Calculated properties

According to DFT (r2SCAN), β-FeB in Pnma ((001) biaxial strain, ε = -1.6%) has an electronic density of states near the Fermi level (within about 0.2 eV) of 0.589 states/eV per atom, a spin polarisation of the electronic states near the Fermi level of -30.60 % and a maximum local spin moment of 1.906 Bohr magnetons. Measurements on unstrained FeB (Pnma) find an ordered moment of 1.1 μB (for Fe, 4 K, magnetisation).

According to DFT (r2SCAN), Ruddlesden–Popper Ir2Sr3O7 in Ccce (uniaxial strain ε = -1% along [100]) has a cell volume per atom of 13.2 Å3/atom.

At the DFT (PBE) level, YTiFe2Co2 in Imm2 (remark: doubtful) shows a mass density of 7.114 g/cc, an avg. NN distance rNN of 2.562 angstrom, a unit-cell edge length a of 4.869 angstrom, a lattice constant b of 5.098 angstrom, a lattice parameter c of 6.890 angstrom and an average distance from the Ti site to its 16 nearest neighbors of 2.932 angstrom.

According to PET-OMAD-S (machine-learned potential), L12 AgAu3 has a longitudinal sound velocity vl (polycrystalline) of 3.261 km s⁻¹, a polycrystalline shear wave velocity of 1.284 km s⁻¹ and a Debye temperature from elastic constants of 169.0 K.

At the DFT (PBEsol) level, GeSnO4 in Cmmm (uniaxial strain ε = +1.5% along [010]) shows a calculated direct band gap of 0.860 eV.

At the DFT (r2SCAN) level, Ti3HfO8 in Immm (under biaxial strain of +3.6% in the (001) plane, other dimensions fixed) shows a hole conductivity effective mass (directional harmonic mean) of 2.205 m₀ and an average in-plane stress (σxx + σyy)/2 (tensile > 0) of 19.83 GPa.

At the AM05 level, TiZrMg2O6 in P4/mmm (remark: doubtful) shows a hole conductivity effective mass (directional harmonic mean) of 1.615 m₀.

According to DFT (PBEsol), AuLuGe in P63mc (lattice fixed to that of ScAuGe) (remark: doubtful) has an electronic density of states near the Fermi level (within about 0.2 eV) of 0.154 states/eV per atom.